Simulation summary

PBE+U run on Li2Mn3NbO8 (Cc, No. 9) finished: largest single-site spin moment (m_max) = 3.860 Bohr magnetons
GGA-PBE run on boron nitride, two-dimensional structure (remark: without LO-TO splitting) finished: highest-frequency Γ mode without LO–TO splitting = 1345 cm⁻¹
GGA-PBE run on IrCuAl6 (P-6m2, No. 187), P = 10 GPa finished: a = 4.235 Å, cell length c = 7.477 Å, crystal density = 5.971 g/cm^3, mean nearest-neighbour distance = 2.446 Å, smallest first-neighbour distance of iridium = 2.445 Å, maximum distance from Ir to its first-shell neighbors = 2.772 Å
MACE-MPA-0 (machine-learned potential) run on ordered NaTa0.5Nb0.5O3 (P4/mmm, No. 123) finished: modulus of rigidity (Hill average) = 99.60 GPa, E_VRH = 252.8 GPa, elastic stiffness constant C11 = 391.9 GPa, elastic stiffness constant C12 = 77.93 GPa, elastic stiffness constant C13 = 77.12 GPa, elastic stiffness constant C33 = 395.4 GPa
DFT-LDA run on ordered Sn0.75Si0.25O2 (Immm, No. 71) finished: calculated band gap = 1.06 eV
PET-MAD-S 1.6 (machine-learned potential) run on Ge5Si (P3m1, No. 156), -1% biaxial strain parallel to (0001) finished: lowest zone-center optical phonon frequency (negative if imaginary) = 57.36 cm⁻¹
GGA-PBE run on TbIrSi2 (Immm), -3% uniaxial strain along [100] finished: maximum distance from Si to its first-shell neighbors = 2.659 Å, average Poisson strain = 0.924 %
GGA-PBE run on α-lithium aluminate finished: cell volume per atom = 8.3 A^3/atom; vs measured: LiAlO2 (P41212): volume 10.43 Å³/atom (345 K, diffraction)
MACE-MPA-0+D3(BJ) (machine-learned potential) run on ordered Mg0.5Cd0.25Zn0.25O (P3m1, No. 156), 30% unlike-species pairs, P3m1 ordering finished: formation enthalpy = -2.08 eV per atom
HSE06@PBE run on OsPAs (Pmn21, No. 31) finished: calculated minimum direct band gap = 1.714 eV
vdW-DF-cx run on LiSbTe2 (R-3m, No. 166), -3% biaxial strain parallel to (0001) finished: calculated minimum direct band gap = 0.936 eV
SevenNet-0 (machine-learned potential) run on Mo4N3 (I4/mmm, No. 139) finished: lowest zone-center optical phonon frequency (negative if imaginary) = -142.5 cm⁻¹
rev-vdW-DF2 run on alpha-manganese sulfide, +1.2% biaxial strain parallel to (001) (remark: not the ground state) finished: cell volume per atom = 16.1 A^3/atom; vs measured: unstrained MnS (Fm-3m): volume 17.82 Å³/atom (diffraction)
PET-OMat-S (machine-learned potential) run on LaGdH6 (R-3m) (remark: without LO-TO splitting) finished: highest-frequency Γ mode without LO–TO splitting = 1118 cm⁻¹
DFT-LDA run on TiReFeRh (P4mm, No. 99) finished: near-Fermi-level density of states (DOS, window half-width ≈ 0.2 eV) = 0.952 states/eV per atom, Fermi-surface average of v_F = 2.271 10⁵ m/s, largest single-site spin moment (m_max) = 1.106 Bohr magnetons
PET-OMAD-S (machine-learned potential) run on ordered Nb0.5Ta0.5C (R3m, No. 160) finished: modulus of rigidity (Hill average) = 63.22 GPa, E_VRH = 173.1 GPa, elastic stiffness constant C11 = 315.3 GPa, elastic stiffness constant C12 = 178.6 GPa, elastic stiffness constant C13 = 166.6 GPa, elastic stiffness constant C33 = 321.2 GPa
GGA-PBE run on Au3Ag3Sn2 (Amm2), -3.6% biaxial strain in the (001) plane finished: a = 4.906 Å, lattice parameter b = 5.770 Å, cell length c = 10.90 Å, crystal density = 12.40 g/cm^3, mean nearest-neighbour distance = 2.877 Å, smallest first-neighbour distance of gold = 2.876 Å
GGA-PBEsol run on niobium carbide (P3m1, No. 156) finished: cell volume per atom = 13.7 A^3/atom; vs measured: NbC (Fm-3m): volume 11.16 Å³/atom (diffraction)
GGA-PBE run on In2NAs (R3m, No. 160), +0.8% biaxial strain parallel to (0001) finished: out-of-plane strain ε_⊥ for the (0001) orientation = -0.503 %
GGA-PBEsol run on ordered Hf0.25Zr0.75O2 (P1, No. 1) (remark: doubtful: it includes the strain energy of another functional's geometry) finished: formation enthalpy = -3.57 eV per atom
r2SCAN meta-GGA run on SrCaAl2O6 (P4/mmm), +1.5% uniaxial strain along [001] finished: near-Fermi-level density of states (DOS, window half-width ≈ 0.2 eV) = 0.613 states/eV per atom
GGA-PBEsol run on Zr2CN (R-3m, No. 166), under uniaxial strain of -1.5% in the [11-20] direction finished: near-Fermi-level density of states (DOS, window half-width ≈ 0.2 eV) = 0.252 states/eV per atom, Fermi-surface average of v_F = 8.199 10⁵ m/s, total energy per atom referenced to zero strain = 3.829 meV per atom, uniaxial normal stress (compression negative) = -6.587 GPa
rVV10 run on Fe3CoNi8 (P2/m), +2.25% uniaxial strain along [001] finished: near-Fermi-level density of states (DOS, window half-width ≈ 0.4 eV) = 0.873 states/eV per atom, spin polarisation of the electronic states near the Fermi level = -56.43 %, largest single-site spin moment (m_max) = 2.852 Bohr magnetons
DFT-LDA run on ordered Ge0.75Si0.25 (P-6m2, No. 187), under uniaxial strain of -1% in the [0001] direction (remark: without LO-TO splitting) finished: highest-frequency Γ mode without LO–TO splitting = 472 cm⁻¹